First-principles data

[r2SCAN50] potassium hexaiodotellurate (space group Fm-3m, cubic): calculated band gap Eg = 3.64 eV; vs expt.: K2TeI6 (P21/c): optical gap = 1.38 eV (optical)
[mBEEF] KAgC₂ (space group P4/mmm, tetragonal): calculated band gap Eg = 2.69 eV
[PBEsol] strontium hexafluoroplumbate (space group P312, trigonal): calculated band gap Eg = 3.81 eV
[r2SCAN] Sc₂TiRuAl₂ (space group I4mm, tetragonal): calculated band gap Eg = 0.00 eV